DFT results

Task: estimate the DFT (r2SCAN) result for Pb2ThO4 (space group P4/nmm).
Answer: cell volume per atom 18.4 Å3/atom

Task: estimate the DFT (r2SCAN) result for 4H-aluminium nitride.
Answer: ΔE_f -1.62 eV atom⁻¹
When AlN (wurtzite, P63mc) is measured, the formation enthalpy is -318.4 kJ/mol, or -1.65 eV/atom (300 K).

Task: estimate the DFT (PBE) result for lutetium yttrium aluminum oxide (LuYAl2O6) (space group Pmc21, #26).
Answer: ρ 6.65 g/cm3, energy relative to the most stable decomposition products 28 meV per atom and cohesive energy 6.67 eV atom⁻¹

Q: What does DFT (r2SCAN) give for trizinc dinitride (Zn3N2) (space group P6/mmm, #191)?
A: The ΔE_f is 0.32 eV atom⁻¹.
Experiment gives Zn3N2 (cubic, Ia-3) a formation enthalpy of -22.6 kJ/mol (298 K).

Task: estimate the r²SCAN+rVV10 result for MgBi (space group P-3m1).
Answer: ρ 6.26 g/cm3, energy relative to the most stable decomposition products 89 meV per atom, cohesive energy 2.35 eV atom⁻¹ and DOS(E_F) 0.18 per eV per atom

Q: What does DFT (r2SCAN) give for Mo3ReSi8 (space group P4/mmm)?
A: The K_0 is 225 GPa.

Q: What does r²SCAN+rVV10 give for CrMoAt6 (space group R3, #146)?
A: The largest site-resolved magnetic moment is 3.29 μ_B, the volume magnetization μ_0M is 0.23 T and the magnetic energy difference ΔE = E_other − E_FM (lowest-energy other order) is 8 meV per magnetic atom.

Task: estimate the r²SCAN+rVV10 result for cesium potassium bromide (CsK4Br5) (space group I4/m, #87).
Answer: cell volume per atom 37.6 Å3/atom

Task: estimate the r²SCAN+rVV10 result for cesium indium telluride (CsInTe2) (space group I4/mcm, #140).
Answer: K_0 19 GPa

Task: estimate the DFT (PBEsol) result for Dy2Ga5Al2Ge5 (space group P1).
Answer: cell volume per atom 22.3 Å3/atom

Q: What does PBE0 give for cesium rubidium fluoride (CsRb2F6) (space group P-3m1, #164)?
A: The computed minimum direct energy gap is 4.93 eV, the ρ is 2.99 g/cm3 and the energy relative to the most stable decomposition products is 56 meV per atom.

Q: What does DFT (r2SCAN) give for TlPb3Se4 (space group Pm-3m)?
A: The cell volume per atom is 29.0 Å3/atom.

Task: estimate the DFT (r2SCAN) result for Be2SO4F2 (space group I-42d, #122).
Answer: computed minimum direct energy gap 7.85 eV

Q: What does DFT (r2SCAN) give for Eu2GaAl3 (space group R-3m)?
A: The K_0 is 59 GPa.

Task: estimate the r²SCAN+rVV10 result for Na7Sb6S13 (space group R-3, #148).
Answer: cell volume per atom 22.8 Å3/atom

Task: estimate the PBE0 result for lithium metaborate (LiBO2) (space group R-3m, #166).
Answer: net magnetization 0.00 μB per atom

Task: estimate the DFT (r2SCAN) result for magnesium indium tantalum oxide (Mg2InTaO6) (space group R3, #146).
Answer: computed bandgap 4.46 eV

Q: What does DFT (r2SCAN) give for intermetallic Zr3Co4Sn (space group I4/mmm, #139)?
A: The cell volume per atom is 16.1 Å3/atom.

Task: estimate the DFT (r2SCAN) result for niobium iron carbide (Nb3Fe3C) (space group Fd-3m, #227).
Answer: net magnetization 0.88 μB per atom

Q: What does DFT (r2SCAN) give for BaIr2P2 (space group I4/mmm)?
A: The computed bandgap is 0.00 eV.

Task: estimate the r²SCAN+U result for cobalt palladium chloride (CoPdCl4) (space group P2/m, #10).
Answer: ΔE_f -0.82 eV atom⁻¹

Task: estimate the LAK result for NaBeP (space group F-43m).
Answer: net magnetization 0.00 μB per atom

Task: estimate the DFT (PBE) result for indium aluminum fluoride (InAlF4) (space group F-43m, #216).
Answer: ρ 1.43 g/cm3, energy relative to the most stable decomposition products 68 meV per atom and cohesive energy 4.57 eV atom⁻¹

Q: What does DFT (r2SCAN) give for lithium tantalum cobalt hydride (LiTaCo2H6) (space group Fm-3m, #225)?
A: The net magnetization is 0.03 μB per atom.

Task: estimate the DFT (r2SCAN) result for iron titanium telluride (Fe3TiTe4) (space group P-43m, #215).
Answer: ΔE_f -0.27 eV atom⁻¹

Q: What does r²SCAN+rVV10 give for spinel MgLu2Se4?
A: The cell volume per atom is 26.5 Å3/atom.

Q: What does r²SCAN+rVV10 give for CsLuZnSe3 (space group Cmcm)?
A: The net magnetization is 0.00 μB per atom.

Q: What does r²SCAN+U give for FeBi2O2F4 (space group Cmce, #64)?
A: The ρ is 8.07 g/cm3 and the energy relative to the most stable decomposition products is 25 meV per atom.

Task: estimate the DFT (r2SCAN) result for CsAgCl2 (space group Pna21).
Answer: cell volume per atom 33.2 Å3/atom
In the lab, CsAgCl2 (Cmcm) shows a volume of 29.84 Å³/atom (diffraction).

Task: estimate the hybrid DFT (HSE06) result for KCH3 (space group P63mc).
Answer: computed minimum direct energy gap 3.46 eV

Task: estimate the PBE0 result for Hf3O4F4 (space group Cmmm, #65).
Answer: cell volume per atom 13.6 Å3/atom

Task: estimate the DFT (r2SCAN) result for Mn2GdGeSi (space group I4mm, #107).
Answer: net magnetization 1.43 μB per atom
In experiments on Mn2GdGeSi (alloy, tetragonal ThCr2Si2-type, I4/mmm), the saturation moment per atom is 0.98 μB (5 K, vibrating sample magnetometry).